We ran DFT-LDA on orthorhombic PbCd3SeTe3 (Pmm2) and found that its calculated bandgap is 0.89 eV.

When FeCo2Pd (P3m1) is calculated with PBEsol+DMFT, the calculated bandgap is 0.00 eV.

We ran hybrid DFT (HSE06) on rhombohedral Mg2NiGaO6 (R3) (+1% biaxial strain in the (0001) plane) and found that its calculated bandgap is 0.00 eV.

When trigonal CsYCdCl6 (P312) (on the lattice of CsScCdCl6) is calculated with hybrid DFT (HSE06), the calculated bandgap is 5.74 eV.

We ran DFT-LDA on rhombohedral ordered Ta0.2Nb0.8N (R-3m) (at 3 GPa) and found that its calculated bandgap is 0.00 eV.

When cubic Mo4RhPt (F-43m) is calculated with SCAN, the calculated bandgap is 0.00 eV.

We ran WC on zinc-blende IrN and found that its calculated bandgap is 0.00 eV.

When hexagonal delafossite YCuO2 (-4.5% biaxial strain in the (0001) plane) is calculated with hybrid DFT (HSE06), the calculated bandgap is 4.01 eV. When unstrained YCuO2 (phase not stated) is measured, the optical gap is 3.5 eV.

We ran optB88-vdW on monoclinic Bi6S4Se2Te3 (Cm) and found that its calculated bandgap is 0.45 eV.

When trigonal Hg2Pb3SnS6 (P3m1) is calculated with N12-SX, the calculated bandgap is 0.40 eV.

When RuN3O3Br (P63mc) is calculated with rVV10, the calculated bandgap is 0.97 eV.

We ran TM on rhombohedral ordered MgS0.2Se0.2Te0.6 (R3m) (+2.4% uniaxial strain along [1-100]) and found that its calculated bandgap is 1.84 eV.

We ran MS-B86bl on hexagonal PtNi7 (P-6m2) (+1.5% uniaxial strain along [11-20]) and found that its calculated bandgap is 0.00 eV.

We ran mTASK on monoclinic Ta2O5 (C2/m) (-2.4% uniaxial strain along [100]) and found that its calculated bandgap is 4.34 eV. When unstrained Ta2O5 (phase not stated) is measured, the band gap is 3.9 eV.

We ran WC on cubic GeTe (Fm-3m) (at 2 GPa) and found that its calculated bandgap is 0.21 eV. Experimentally, GeTe (R3m) at ambient pressure has an optical gap of 0.5 eV.

We ran r²SCAN+D3(BJ)-ATM on monoclinic C4H2N4S4 (C2/c) (at 6 GPa) and found that its calculated bandgap is 3.10 eV.

When tetragonal LiGaS2 (P-4m2) is calculated with hybrid DFT (HSE06), the calculated bandgap is 3.38 eV. Experiment gives LiGaS2 (orthorhombic Pna21) a band gap of 4.15 eV (single crystal, optical absorption).

We ran HSE06@PBE on monoclinic ordered Mg0.5Zn0.5O (C2/m) and found that its calculated bandgap is 4.04 eV. In experiments on Mg0.5Zn0.5O (alloy), the band gap is 4.5 eV (film).

We ran HSEsol on trigonal MoW2S8 (P-3m1) and found that its calculated bandgap is 0.00 eV.

We ran HISS on TiCr2AlC2 (P63/mmc) (-1% uniaxial strain along [0001]) and found that its calculated bandgap is 0.00 eV.

When monoclinic C18H8S4 (P21/c) is calculated with revTPSS, the calculated bandgap is 2.02 eV.

When tetragonal Ba3Gd2Se6 (I4/mmm) is calculated with hybrid DFT (HSE06), the calculated bandgap is 2.11 eV.

We ran hybrid DFT (HSE06) on tetragonal BaTiSn2O6 (P4mm) (on the lattice of BaZrSn2O6) and found that its calculated bandgap is 2.87 eV.

We ran hybrid DFT (HSE06) on tetragonal V4Mn (I4/m) and found that its calculated bandgap is 0.00 eV.

We ran DFT (r2SCAN) on orthorhombic Cd4Hg2SeSTe4 (C222) (+0.5% biaxial strain in the (001) plane) and found that its calculated bandgap is 0.33 eV.

When orthorhombic FeWO4Cl (Pmmn) (spins parallel) is calculated with hybrid DFT (HSE06), the calculated bandgap is 3.15 eV.

When trigonal Ir2Ga2Ge (P-3m1) is calculated with SG4 (remark: doubtful: it relaxed to a cell whose proportions differ from the given one's by over 8%), the calculated bandgap is 0.00 eV.

We ran PBEsol+D3(BJ) on Ca2MgAg4Al3 (P-4m2) (on the lattice of Ca2MgAg4Ga3) and found that its calculated bandgap is 0.00 eV.

We ran DFT (r2SCAN) on orthorhombic ordered Cd0.25Hg0.75S0.5Te0.25Se0.25 (Imm2) (Imm2 order with 100% unlike pairs) and found that its calculated bandgap is 0.00 eV.

We ran GW (G0W0@PBEsol) on orthorhombic BeZnSeTe (Ima2) and found that its calculated bandgap is 2.39 eV.

We ran optB88-vdW on Sc3Sb2Te (C2/c) and found that its calculated bandgap is 0.00 eV.

We ran SCAN0 on NaClF (I4/mmm) and found that its calculated bandgap is 4.61 eV.